rSCAN predicts that a Sn-on-As substitution in Al2PAs (P3m1, No. 156) (on 1 of 9 sublattice sites) (remark: doubtful: it includes the strain energy of another functional's geometry) has an energy of substitution of 2.91 eV.
MACE-MPA-0 (machine-learned potential) predicts that PbBi2La (P4/mmm, No. 123) has an atomic volume of 31.6 A^3/atom.
GFN1-xTB (tight binding) gives VW2MoS8 (Pmm2, No. 25) (remark: doubtful: it relaxed to a cell whose proportions differ from the given one's by over 8%) a bulk modulus of 53 GPa.
DFT-PBE predicts that the neutral H self-interstitial in sodium bifluoride (NaHF2) (I4/mcm, No. 140) (vs. pure elements, 32 atoms/cell) has a defect formation energy of 4.15 eV.
RPBE gives KCsF2(110) (P4/mmm, No. 123) (d_slab = 5.8 Å) an electron affinity (EA) of 0.88 eV.
DFT-PBEsol gives tetragonal scheelite bismuth vanadate(001) (I41/a, No. 88) (d_slab = 11.6 Å) a VBM depth below vacuum of 7.22 eV.
DFT-PBE predicts that the (110) surface of PdZnAl (F-43m) (10.4 Å film) has a calculated band gap Eg of 0.00 eV.
DFT-PBE gives the (010) surface of CdHgZnTe3 (Imm2) (11.4 Å film) an electron affinity (EA) of 4.17 eV.
DFT-PBEsol gives the (11-20) surface of RuPdSi4 (R-3m) (4.0 Å film) (remark: doubtful) a work function of 4.81 eV.
SCAN gives the (11-20) surface of HgZnSeTe (P3m1) (10.8 Å film) a VBM depth below vacuum of 5.52 eV.
DFT (r2SCAN) predicts that Al9NbTaTi (Fmm2, No. 42) has a lattice parameter along the a axis of 5.413 angstrom, a cell parameter along the b axis of 8.555 angstrom and a cell length c of 16.23 angstrom.
DFT (r2SCAN) gives hafnium silicate (HfSiO4) (I41md, No. 109) a hole eff. mass (directional harmonic avg.) of 1.727 m_0.
PBE+D3(BJ) predicts that neutral antisite Mo on the W sublattice in MoWS3Te (P3m1, No. 156) (vs. pure elements, 24 atoms/cell) has a defect formation energy of -0.43 eV.
DFT (LDA) gives a 2D form of Ge2NCl (Pmn21, No. 31) (1-layer-thick film) an electron affinity (EA) of 4.80 eV.
hybrid DFT (HSE06) gives boron nitride (BN) (P-6m2, No. 187) a calculated band gap Eg of 5.65 eV. Experimentally, BN (P-6m2) has an optical gap of 6.04 eV (deep-UV cryogenic micro-photoluminescence of the exciton).
PET-OMAD-S (machine-learned potential) gives a neutral As vacancy defect in CuPt-type Ga2AsSb (vs. pure elements, 28 atoms/cell) a defect formation energy of 2.41 eV.